- monoclinic CaHK3O8P2 in C2/m, no. 12, neutral Ca vacancy (VCa), 60-atom cell: PBEsol theoretical widest band gap in the vicinity of the Fermi level 5.156 eV, theoretical E_gap (HOMO-LUMO) 0.000 eV
- monoclinic K3Nb2O9Ta in Pm, no. 6, neutral O vacancy (VO) (site 7 of 9), 30-atom cell: r2SCANh (remark: doubtful: the moment doesn't fit the electron count, so bands are partly filled on this k-mesh) theoretical widest band gap in the vicinity of the Fermi level 2.308 eV, theoretical E_gap (HOMO-LUMO) 0.000 eV, total magnetic moment per cell 1.5 μ_B, largest atomic spin magnetic moment 0.312 μ_B
- rhombohedral Mn3O6W in R3, no. 146: HSE06 theoretical widest band gap in the vicinity of the Fermi level 2.860 eV, theoretical E_gap (HOMO-LUMO) 2.860 eV, largest atomic spin magnetic moment 4.534 μ_B; vs observed: ordered moment 4.4 μB (Ni3TeO6-type, for Mn, 5 K, neutron powder diffraction)
- triclinic FeGe5N6O3 in P1, no. 1, middle pair: HSE06 theoretical widest band gap in the vicinity of the Fermi level 1.774 eV, theoretical E_gap (HOMO-LUMO) 1.389 eV, total magnetic moment per cell 8 μ_B, largest atomic spin magnetic moment 3.776 μ_B, energy of the pair relative to the two isolated defects -0.170 eV
- monoclinic AlAs7Ga5In in Cm, no. 8: HSE06 theoretical widest band gap in the vicinity of the Fermi level 1.301 eV, theoretical E_gap (HOMO-LUMO) 1.301 eV
- rhombohedral Cu3O8P2 in R3, no. 146, neutral P vacancy (VP) (site 1 of 2), 26-atom cell: r2SCAN (remark: not the ground state) theoretical widest band gap in the vicinity of the Fermi level 1.872 eV, theoretical E_gap (HOMO-LUMO) 0.304 eV
- monoclinic In2Li2STe3 in C2, no. 5, I on the Te site (ITe) (site 1 of 2), 1 in 12: N12 theoretical widest band gap in the vicinity of the Fermi level 1.175 eV, theoretical E_gap (HOMO-LUMO) 0.000 eV
- MnPdO4 in C2/m, neutral O vacancy (next to 2 Mn and 1 Pd), 36-atom cell: rVV10 (remark: not the ground state) theoretical widest band gap in the vicinity of the Fermi level 0.508 eV, theoretical E_gap (HOMO-LUMO) 0.508 eV